First-principles data

Formula  Symmetry  System  Functional  Remark  Result  measured
B3InP4  P-4m2  -  GFN1-xTB (tight binding)  -  volume per atom 15.0 Å^3/atom  -
B4NP2As  Amm2  -  DFT (PBEsol)  -  formation energy -0.16 eV per atom  -
TlAuNAs  R3m  at p = 3 GPa  DFT (PBEsol)  -  lattice parameter along the a axis 3.562 Å; length of lattice vector c 21.30 Å; density 10.43 g/cm³; mean nearest-neighbour distance 2.244 Å  -
ordered Mg0.25Zn0.75Se  Pm-3m  -  DFT (PBE)  without LO-TO splitting  highest optical phonon frequency at Γ 225 cm-1  -
ScBiSb2Te6  -  2D sheet, biaxially strained in plane by +0.5%  HSE06 hybrid DFT  doubtful  CBM depth below vacuum 3.90 eV  -
zirconium niobium oxide (ZrNbO4)  P4/mmm  [110]–[001] shear strain: +3.38%  optB88-vdW  -  density of states within about 0.2 eV of the Fermi energy 0.727 states/eV per atom  -
InGe2TaO6  P4/mmm  -  MACE-MPA-0 (machine-learned potential)  -  lowest zone-center optical phonon frequency (negative if imaginary) -292.4 cm-1  -
InAlNSb  R3m  ε_[1-100] = -2.25%, uniaxial  DFT (PBE)  -  lattice parameter along the a axis 3.885 Å; length of lattice vector c 19.97 Å; density 5.206 g/cm³; mean nearest-neighbour distance 2.165 Å; min. N–1NN distance 1.866 Å; distance from nitrogen to the furthest atom in its first coordination sphere 1.866 Å  -
TaMoSe2Te2  P3m1  (0001) biaxial strain, ε = +0.8%  rev-vdW-DF2  -  density of states within about 0.2 eV of the Fermi energy 0.519 states/eV per atom; E_strain 1.437 meV/atom; mean in-plane normal stress in the tension-positive convention 1.316 GPa  -
In3P2As  P3m1  (0001) biaxial strain, ε = +1%  PBE+D3  -  E_strain 2.050 meV/atom; mean in-plane normal stress in the tension-positive convention 1.221 GPa  -
platinum germanide (Pt2Ge)  P6_3/mmc  -  DFT (PBEsol)  -  density 16.74 g/cm³; mean nearest-neighbour distance 2.568 Å; lattice parameter along the a axis 4.202 Å; length of lattice vector c 6.003 Å; avg. 1NN shell distance (Pt site) 2.825 Å  -
ScSbO3  R3m  -  MACE-MPA-0 (machine-learned potential)  -  volume per atom 15.4 Å^3/atom  -
ordered W0.75Mo0.25S2  P-6m2  -  HSE06@PBE  -  calculated direct band gap 2.031 eV  W0.75Mo0.25S2 (alloy, P63/mmc): optical gap = 1.9 eV (1 layer, reflectance contrast at room temperature)
tin zinc oxide (SnZn2O3)  C2  -  DFT (PBEsol)  -  volume per atom 13.8 Å^3/atom  -
magnesium zinc tin oxide (MgZnSn2O6)  R3  (0001) biaxial strain, ε = +2.4%  rSCAN  -  calculated bandgap energy 2.34 eV  -
GaAl5P3Sb3  Cm  ε_[010] = -2%, uniaxial  DFT-LDA  -  lattice parameter along the a axis 21.32 Å; cell parameter along the b axis 4.002 Å; length of lattice vector c 7.147 Å; density 3.836 g/cm³; mean nearest-neighbour distance 2.426 Å; min. P–1NN distance 2.354 Å  -
ScInSi2O7  C2/c  -  DFT (PBE)  -  volume per atom 12.1 Å^3/atom  -
BaSrTi2O6  Pmm2  +2.4% uniaxial strain along [001], other dimensions held  HSE06 hybrid DFT  -  calculated bandgap energy 3.59 eV  Ba0.5Sr0.5TiO3 (alloy, Pm-3m): optical gap = 3.2 eV (film, spin-coated at 8000 rpm on Si(100), annealed 850 C, reflectance Tauc plot)
intermetallic ZrGa3  I4/mmm  -  DFT (PBE)  -  density 7.090 g/cm³; mean nearest-neighbour distance 2.770 Å; lattice parameter along the a axis 3.918 Å; length of lattice vector c 9.166 Å; ⟨d_NN⟩ (Zr site, 12-fold coordination) 2.933 Å  a = 3.971, c = 8.729 Å (diffraction)
platinum nickel germanide (PtNi3Ge4)  P4/mmm  -  RPBE  -  density of states within about 0.2 eV of the Fermi energy 0.590 states/eV per atom  -
antifluorite Li2S  Fm-3m  -  DFT (PBEsol)  -  static ε_r 7.4  -
lanthanum yttrium scandium oxide (LaYSc2O6)  P-3m1  (10-10) biaxial strain, ε = +3%  mBJ  -  harmonic average of the effective mass of holes over crystal directions 2.019 m₀  -
Ni3Pb2S2  R-3m  +3% biaxial strain in the (0001) plane  SCAN  -  mean in-plane normal stress in the tension-positive convention 3.127 GPa  -
lithium tantalum niobium oxide (Li2TaNbO6)  R-3  +2.4% strain along [1-100], no Poisson relaxation  DFT (PBE)  doubtful  electron band mass 0.62 m₀  -